Computed values

According to GFN1-xTB (tight binding), Al3InP4 (space group P-43m) (uniaxial strain ∥ [001]: -1%) (remark: without LO-TO splitting) has an ω_max(Γ) of 364 cm^-1.
According to PET-MAD-S 1.6+D3(BJ) (machine-learned potential), antimony telluride (Sb2Te3) (space group R-3m) ((0001) biaxial strain, ε = +2%) (remark: without LO-TO splitting) has an ω_max(Γ) of 173 cm^-1. Measurements on unstrained Sb2Te3 (rhombohedral, R-3m) find a highest zone-centre phonon of 165 cm⁻¹ (Raman spectroscopy).
At the r²SCAN level, anatase titanium dioxide ((100) biaxial strain, ε = -2%) (remark: without LO-TO splitting) shows an ω_max(Γ) of 672 cm^-1. In the lab, unstrained TiO2 (anatase, I41/amd) shows a highest zone-centre phonon of 639 cm⁻¹ (powder, Raman).
According to GFN1-xTB (tight binding), 3R-tungsten disulfide (space group R3m) (under 1 GPa pressure) (remark: without LO-TO splitting) has an ω_max(Γ) of 448 cm^-1. Measurements on WS2 (P63/mmc) find a highest zone-centre phonon of 438 cm⁻¹ (at 300 K, by infrared reflectance, on a pressed pellet).
According to MACE-MPA-0 (machine-learned potential), Bi2MgSnO6 (space group P4/mmm) (remark: without LO-TO splitting) has an ω_max(Γ) of 783 cm^-1.
At the PBEsol level, Rb2AgI3 (space group P-3m1) (remark: without LO-TO splitting) shows an ω_max(Γ) of 110 cm^-1.
According to PBEsol, zinc-blende cadmium telluride (space group F-43m) (uniaxial strain ∥ [111]: -1%) (remark: without LO-TO splitting) has an ω_max(Γ) of 143 cm^-1. When unstrained CdTe (F-43m) is measured, the highest zone-centre phonon is 141 cm⁻¹ (Raman scattering).
At the PBE level, Sn2STe (space group P4/mmm) (remark: without LO-TO splitting) shows an ω_max(Γ) of 96 cm^-1.
According to MACE-MPA-0 (machine-learned potential), an atomically thin sheet of GeSc2Te4 (remark: without LO-TO splitting) has an ω_max(Γ) of 225 cm^-1.
According to PBE, TiMoRe2 (space group Fm-3m) ((110) biaxial strain, ε = -1%) (remark: without LO-TO splitting) has an ω_max(Γ) of 286 cm^-1.
According to Tersoff (force field), 4H-silicon (space group P6_3/mmc) (remark: without LO-TO splitting) has an ω_max(Γ) of 536 cm^-1. In the lab, Si (Fd-3m) shows a highest zone-centre phonon of 520 cm⁻¹ (Raman scattering).
According to PET-OMat-S (machine-learned potential), VSiC2 (space group P6_3mc) (remark: without LO-TO splitting) has an ω_max(Γ) of 754 cm^-1.
At the LDA level, a sheet of InGaSSe (+1.5% biaxial strain in its plane) (remark: without LO-TO splitting) shows an ω_max(Γ) of 313 cm^-1.
At the LDA level, YScGaN3 (space group P3m1) (remark: without LO-TO splitting) shows an ω_max(Γ) of 625 cm^-1.
At the BLYP level, wurtzite AlN (space group P63mc) (+2% uniaxial strain along [0001]) (remark: without LO-TO splitting) shows an ω_max(Γ) of 692 cm^-1. In the lab, AlN (F-43m) shows a highest zone-centre phonon of 646 cm⁻¹ (film, infrared spectroscopic ellipsometry).
According to r²SCAN, CoAgAl2 (space group P4/mmm) (uniaxial strain ∥ [001]: -1%) (remark: without LO-TO splitting) has an ω_max(Γ) of 367 cm^-1.